Simulation summary

## NiAs-type BaO (space group P63/mmc)
MN12-SX results
computed energy gap: 3.52 eV
experimental value: BaO (Fm-3m): band gap = 4.2 eV (single crystal)

## La2MgZnN (space group P4/mmm), at 1.5 GPa
LDA results
lowest q = 0 optical phonon frequency ν_opt (minus sign if imaginary): 45.65 cm-1

## ScKTe2 (space group P-421m)
r²SCAN results
atomic volume: 34.5 Å³ per atom

## Pb3HgTe4 (space group Pm)
r²SCAN results
formation energy per atom: -0.30 eV atom⁻¹

## Sr2PtRh3 (space group R-3m)
GGA-PBEsol results
remark: without LO-TO splitting
highest Γ-point phonon frequency: 223 cm-1

## Mg4CdZnO6 (space group P-3m1), -2.4% uniaxial strain along [0001]
r²SCAN results
computed energy gap: 2.99 eV

## In4P3Sb (space group Pmm2)
HSE results
me*: 0.06 m0

## LiY2AuO2Te2 (space group P-4m2)
GW (G0W0@HSE06) results
computed direct gap Eg,dir: 2.358 eV

## NbVS5 (space group Pnma)
HSE results
atomic volume: 30.4 Å³ per atom

## delta-LiAlO2
GGA-PBEsol results
computed direct gap Eg,dir: 6.361 eV

## ScZn2SbO6 (space group R3), uniaxially strained by +3.6% along [0001], zero transverse strain
GGA-PBEsol results
lowest q = 0 optical phonon frequency ν_opt (minus sign if imaginary): 71.94 cm-1
ε∞ (isotropic average): 4.776
long-wavelength refractive index n∞ averaged over polarisation directions: 2.185
birefringence (ne − no): -0.007

## TlInTeS4 (space group I-4)
PET-OMAD-S (machine-learned potential) results
shear modulus (VRH average): 11.79 GPa
Young's modulus E in the Hill approximation: 29.04 GPa
maximum zone-centre phonon frequency ω_max of the modelled cell: 326.1 cm-1
excess enthalpy over a mechanical mixture of I4/m In2TeS4 and I4/m Tl2TeS4: 2.017 meV per atom
Poisson's ratio (Hill): 0.232
longitudinal wave velocity of the polycrystalline aggregate: 2.537 km s⁻¹

## LaCu2Al3 (space group P6/mmm)
HSE results
atomic volume: 17.8 Å³ per atom

## Zr3PdPtNiAl3 (space group P-6)
r2SCAN+rVV10 results
remark: doubtful: it includes the strain energy of another functional's geometry
formation energy per atom: -0.88 eV atom⁻¹

## RbO3Cl (space group P21/m)
GGA-PBEsol results
shear modulus (VRH average): 7.25 GPa
Young's modulus E in the Hill approximation: 18.52 GPa
Poisson's ratio (Hill): 0.278
longitudinal wave velocity of the polycrystalline aggregate: 2.846 km s⁻¹
transverse wave speed cT in a polycrystalline solid: 1.578 km s⁻¹

## Sc3As2 (space group R-3m)
r2SCAN-L results
atomic volume: 22.4 Å³ per atom
experimental value: Sc3As2 (Pnma): volume = 20.49 Å³/atom (diffraction)